At the PBE+D3(BJ) level, a neutral Se-on-Zr antisite (Se_Zr) in ZrSeTe in No. 156 (vs. pure elements, 27 atoms/cell) shows a formation energy of 3.8 eV.

At the SevenNet-l3i5 (machine-learned potential) level, the (11-20) surface of Si2CGe in R3m (3.4 Å film) shows a surface energy of 0.8 J/m2.

As measured, Yb (Fm-3m) has a work function of 2.6 eV. According to r2SCAN, a (001)-oriented surface of fcc Yb in No. 225 (film 16.1 angstroms in thickness) has a work function of 2.6 eV.

At the PBEsol level, CrMoN2 in No. 194 shows a lattice constant a of 2.784 Å and a lattice constant c of 10.63 Å.

According to PET-OMAD-S (machine-learned potential), Si3C in P-4m2 has a volume of 15 Å³/atom.

According to r2SCAN, B6P5N in No. 8 has a lattice constant a of 5.377 Å, a lattice constant b of 9.321 Å, a lattice constant c of 5.372 Å and a β of the conventional cell of 109.2 °.

At the PBEsol level, TiSiC2 in P3m1 shows a calculated band gap of 1.0 eV.

At the SevenNet-0 (machine-learned potential) level, Ca4Li7Al in P2/m shows a transverse speed of sound in a polycrystal of 2.708 km/s and an elastic Debye temperature of 302.4 K.

According to PBEsol, a substitutional Ge impurity at the Al site (Ge_Al) (site 3 of 6) in Mn4Al11 in No. 2 (sublattice concentration 1/22) has a calculated gap between filled and empty levels of 0.065 eV.

At the PBE level, MgZnSnO4 in No. 74 (remark: doubtful) shows a hole mass (harmonic mean over directions) of 2.279 m_e.

At the PBE level, a (001)-oriented surface of HfZr2N3 in No. 139 (film 20.6 angstroms in thickness) shows a surface energy of 1.5 J/m2.

At the PET-OMat-S (machine-learned potential) level, Al7P3Sb2As2 in No. 1 shows a shear modulus (Hill average) of 38.47 GPa, a Young's modulus (Hill average) of 96.71 GPa, a highest zone-centre vibration of the computed cell of 405.8 cm⁻¹ and an energy of mixing from Al7P3As4 and Al7P3Sb4 in the C2 structure of 9.746 meV/atom.

According to PBEsol, a 2D form of Bi3SbTe6 has a lattice constant a of 4.307 Å, a lattice constant b of 7.478 Å and a height between the outermost atoms of 7.482 Å.

According to r2SCAN+D3(BJ), Mg2Bi3SbO12 in Cmm2 has a volume of 12 Å³/atom.

At the PBEsol level, AlCu in No. 2 shows a density of states within about 0.4 eV of the Fermi level of 0.217 states/eV per atom.

According to LDA, a (11-20)-oriented surface of ScCu2InO4 in No. 164 (film 8.1 angstroms in thickness) has a surface energy of 1.2 J/m2.

According to r2SCAN+rVV10, Y4Ni3PtSb4 in P-43m has a transverse speed of sound in a polycrystal of 2.776 km/s and an elastic Debye temperature of 329.7 K.

According to PBE, a neutral S-on-Pb antisite in Pb2SSe in R-3m (28-atom cell, from the pure elements) has a formation energy of 2.4 eV.

At the MACE-MPA-0 (machine-learned potential) level, Y3In2N5 in Immm shows a volume of 14 Å³/atom.

At the HSE06@PBE level, a slab model of the (110) surface of Y2Si2O7 (roughly 11 Å in thickness, outermost O sites occupied by S) shows an electron affinity of 2.1 eV.

At the rev-vdW-DF2 level, a sheet of La2GeBr2 in R-3m (2 layers) shows an electron affinity of 4.5 eV.

At the PBE+D3(BJ) level, a sheet of SnMoS2Se2 in Cm (1 layer) shows a mean distance to the nearest neighbour of 2.499 Å, a height between the outermost atoms of 3.372 Å, a lattice constant a of 3.299 Å and a lattice constant b of 6.489 Å.

According to PBEsol, a substitutional N impurity at the O site (N_O) in IrO2 in No. 136 (sublattice concentration 1/16) has a lattice constant a of 4.488 Å, a lattice constant c of 3.162 Å, a mean distance from the doped site to its 3 nearest neighbours of 1.923 Å and a change in volume per atom of 0.027 %.

At the PBE level, Cd2ZnTe3 in No. 119 shows a lattice constant a of 4.571 Å, a lattice constant c of 19.48 Å, a density of 5.491 g/cm³, a mean distance to the nearest neighbour of 2.780 Å and a shortest distance between two atoms of 2.711 Å.

At the LDA+U level, a neutral Ba-site vacancy (V_Ba) (10-fold site) in Ba3TiO5 in No. 140 (36 atoms/cell) shows a calculated widest gap near the Fermi level of 3.325 eV and a calculated gap between filled and empty levels of 0.000 eV.

According to PBE, Li3PSe4 in No. 121 (remark: without LO-TO splitting) has a highest zone-center phonon of 418 cm-1.

According to PBEsol, the (10-10) surface of HfZrC2 in R-3m (5.7 Å film) has a density of states within about 0.2 eV of the Fermi level of 0.609 states/eV per atom.

According to LDA, a (010)-oriented surface of IrSbTe in No. 29 (film 12.8 angstroms in thickness) has an ionization potential of 5.2 eV.

At the PBE+D3(BJ) level, a neutral Ga vacancy (5-fold site) in SrGa2Al2 in Imm2 (25-atom cell) shows a density of states within about 0.4 eV of the Fermi level of 0.318 states/eV per atom.

At the PBE level, AgCuAl in No. 160 shows a lattice constant a of 2.864 Å, a lattice constant c of 19.27 Å, a density of 7.220 g/cm³, a mean distance to the nearest neighbour of 2.625 Å and a shortest distance between two atoms of 2.552 Å.

Experimentally, GaN (P63mc) has a volume of 11.52 Å³/atom (diffraction). According to PET-OMAD-S (machine-learned potential), GaN in No. 12 has a volume of 12 Å³/atom.

At the LDA level, a (100)-oriented surface of Co2PtAl in No. 139 (film 9.1 angstroms in thickness) shows a density of states within about 0.2 eV of the Fermi level of 1.236 states/eV per atom, a spin polarisation near the Fermi level of -59.06 % and a largest spin moment on one atom of 1.431 μB.